2H-MoSe₂ (P6₃/mmc) | r²SCAN, of the electrons alone, at long wavelengths | birefringence: 1.395 | refractive index: 3.592; vs experiment: size of the birefringence 1.44 (layered, uniaxial, at 1550 nm, optically negative, spectroscopic ellipsometry), refractive index 4.83 (2H, at 750 nm, Kramers-Kronig reflectivity)
Bi4Re2O13 (P1) | r²SCAN, of the electrons alone, at long wavelengths | birefringence: 0.350 | refractive index: 2.183
AsFO₅Th₂ (P1̄) | r²SCAN, of the electrons alone, at long wavelengths | birefringence: 0.125 | refractive index: 1.912
SiO2 (I-42d) | r²SCAN, of the electrons alone, at long wavelengths | birefringence: 0.005 | refractive index: 1.481; vs experiment: SiO2 (quartz, P3121): size of the birefringence 0.00911 (single crystal, at 589 nm), refractive index 1.544 (optical frequencies)
Br₂Cd₂Cl₃Li (P3m1) | r²SCAN, of the electrons alone, at long wavelengths | birefringence: 0.151 | refractive index: 1.805
BiI₄NaO₁₂ (P2₁2₁2) | r²SCAN, of the electrons alone, at long wavelengths | birefringence: 0.061 | refractive index: 2.134
Br₂NbS₂ (C2/m) | r²SCAN, of the electrons alone | birefringence: 0.473 | refractive index: 2.336
CaIn2P2 (P63/mmc) | r²SCAN, of the electrons alone, at long wavelengths | birefringence: 0.136 | refractive index: 3.180